DFT results

| Formula | Symmetry | Case | measured | Functional | Remark | Result |
|---|---|---|---|---|---|---|
| rhombohedral CGeY₂ | R3̄m, rhombohedral | - | - | PBEsol | - | formation energy from the elements -0.52 eV/atom |
| orthorhombic Al₃As₂GaP₂ | Amm2, orthorhombic | at 4 gigapascals | - | PBEsol | without LO-TO splitting | highest optical phonon frequency at Γ 446 1/cm |
| cubic InNiRuZr | F4̄3m, cubic | - | - | MACE-MPA-0 (machine-learned potential) | - | K0 147 GPa |
| Zn3Cd2In2S8 | F222 | -3.6% biaxial strain in the (001) plane | - | LDA | - | mean atomic volume 21.3 Å^3/atom |
| 8H-SiC | P63mc | +1% biaxial strain in the (0001) plane | unstrained SiC (8H, P63mc): band gap = 2.86 eV (indirect, exciton gap) | HSE12s | - | calculated band-gap energy 2.63 eV |
| monoclinic AlAs₅GaIn₃ | Cm, monoclinic | - | - | PBEsol | - | Debye temperature ΘD from the average sound velocity 274.5 K |
| cubic CuGaMgPd | F4̄3m, cubic | - | - | MACE-MPA-0 (machine-learned potential) | - | arithmetic mean of the Voigt and Reuss shear moduli 25.97 GPa; Hill-averaged Young's modulus 71.61 GPa; elastic modulus C11 111.3 GPa; elastic modulus C12 92.22 GPa; elastic modulus C44 49.35 GPa; VRH Poisson's ratio 0.379 |
| cubic IrMo₂Ti | F4̄3m, cubic | lattice parameters set to TiMo₂Al values | - | r²SCAN | - | resistivity ρ at 300 K 53.0 μΩ cm |
| TaNbBi2 | Pmm2 | -1% biaxial strain in the (010) plane | - | rev-vdW-DF2 | - | energy difference ΔE with respect to the unstrained lattice 1.501 meV atom⁻¹; average in-plane stress (σxx + σyy)/2 (tensile > 0) -1.028 GPa |
| tetragonal Ag₂CuSbTe₄ | I4̄2m, tetragonal | - | - | r²SCAN | - | theoretical density 6.042 g/cc; mean nearest-neighbor separation 2.656 Å; a 6.225 Å; unit cell dimension c 12.93 Å; mean distance between the tellurium site and the 4 closest atoms 2.734 Å |
| B20 PtAl | P213 | +3.6% uniaxial strain along [111] | - | HISS | - | lowest zone-center optical phonon frequency (negative if imaginary) 93.05 1/cm |
| beta-gallium(III) oxide | - | (010) in-plane biaxial strain of +3% | unstrained Ga2O3 (C2/m): volume = 10.44 Å³/atom (273 K, diffraction) | r²SCAN | - | mean atomic volume 11.0 Å^3/atom |
| TiZrSn2Bi2 | P4mm | - | - | PBEsol | - | calculated band-gap energy 0.00 eV |
| monoclinic Br₄HgPbTl₂ | C2/m, monoclinic | - | - | GW (G0W0 from r2SCAN) | - | calculated minimum direct energy gap 3.551 eV |
| hcp ruthenium | - | [11̄00] axis strained by +2%, remaining dimensions unchanged | - | r²SCAN | - | mean nearest-neighbor separation 2.650 Å; minimum first-shell distance around Ru 2.650 Å; distance from ruthenium to the furthest atom in its first coordination sphere 2.742 Å |
| tetragonal BGaP₂ | P4̄m2, tetragonal | at 2 gigapascals | - | PET-OMAD-S (machine-learned potential) | - | mean atomic volume 15.2 Å^3/atom |
| SnMoS4 | Cm | - | - | rVV10 | - | mean atomic volume 21.4 Å^3/atom |
| 2H-silver aluminate | - | +0.75% [11̄00] uniaxial strain | unstrained AgAlO2 (P63/mmc): volume = 11.09 Å³/atom (diffraction) | PBEsol | - | mean atomic volume 11.0 Å^3/atom |
| monoclinic FeNbTi₂V₂ | C2/m, monoclinic | (100) plane strained biaxially by -4.5%, remaining dimensions unchanged | - | r²SCAN | - | lowest zone-center optical phonon frequency (negative if imaginary) 135.7 1/cm |
| HfSe | P-6m2 | - | - | PBEsol | - | density of states N(E) averaged over approximately EF ± 0.2 eV 0.076 states/eV per atom |
| trigonal BaBiO₆Ta | P312, trigonal | - | - | PBEsol | - | me* 0.47 m₀ |
| orthorhombic Ge₂Si₂Sn | Imm2, orthorhombic | - | - | PET-MAD-S 1.6 (machine-learned potential) | without LO-TO splitting | highest optical phonon frequency at Γ 452 1/cm |
| rhombohedral Al₃As₄In₂Sb | R3m, rhombohedral | - | - | r²SCAN | - | me* 0.08 m₀ |
| trigonal SSe₂Sr₃ | P3̄m1, trigonal | - | - | r2SCANh | - | calculated minimum direct energy gap 3.809 eV |